{"formula": "Ba2ZrSi2O8", "sg": "P4bm", "xc": "r2SCAN", "total magnetic moment per atom [μ_B/atom]": 0.00}
{"formula": "YScSe3", "sg": "Fdd2, No. 43", "xc": "r2SCAN+rVV10", "total magnetic moment per atom [μ_B/atom]": 0.00}
{"formula": "K2CrSe2", "sg": "Cmc2_1, No. 36", "xc": "PBE", "theoretical density [g/cm³]": 3.22, "atomisation energy per atom [eV per atom]": 3.03}
{"formula": "CsCuF4", "sg": "I4/mcm", "xc": "HSE06", "calculated minimum direct band gap [eV]": 4.28, "theoretical density [g/cm³]": 3.61}
{"formula": "ReP", "sg": "P2_13, No. 198", "xc": "r2SCAN", "calculated minimum direct band gap [eV]": 1.28}
{"formula": "LiBe5H11", "sg": "C222_1, No. 20", "case": "compare: mixture", "xc": "BEEF-vdW", "BEEF-vdW formation energy [eV per atom]": -0.090, "σ(ΔE_f) over the BEEF-vdW ensemble [eV per atom]": 0.167, "spread in the energy relative to the mixture of competing phases [meV per atom]": 3, "ensemble fraction with E < E(competing-phase mixture) [%]": 0.0}
{"formula": "SrAuO2I", "sg": "Cmcm, No. 63", "xc": "HSE06", "total magnetic moment per atom [μ_B/atom]": 0.00}
{"formula": "ZnCrS2", "sg": "Pm, No. 6", "xc": "r2SCAN", "theoretical density [g/cm³]": 3.77, "E_hull (compound itself excluded from the hull) [meV per atom]": 161, "atomisation energy per atom [eV per atom]": 3.51, "density of states at the Fermi energy [per eV per atom]": 0.22}
{"formula": "RbInS2", "sg": "I4/mcm, No. 140", "xc": "r2SCAN", "theoretical density [g/cm³]": 3.97, "E_hull (compound itself excluded from the hull) [meV per atom]": 39, "atomisation energy per atom [eV per atom]": 3.40}
{"formula": "Na4LiF5", "sg": "R-3m", "xc": "PBE", "theoretical density [g/cm³]": 2.67, "E_hull (compound itself excluded from the hull) [meV per atom]": 27, "atomisation energy per atom [eV per atom]": 3.91}
{"formula": "CuP2", "sg": "P21/c", "experimental value": "formation enthalpy = -29 kcal/mol (298 K)", "xc": "HSE06", "formation energy from the elements [eV per atom]": -0.19}
{"formula": "Sb2Se2S", "sg": "P2_1/m, No. 11", "experimental value": "Sb2Se2S (alloy, Pnma): band gap = 1.25 eV (nanostructure, optical absorption)", "xc": "r2SCAN+rVV10", "calculated band-gap energy [eV]": 0.63}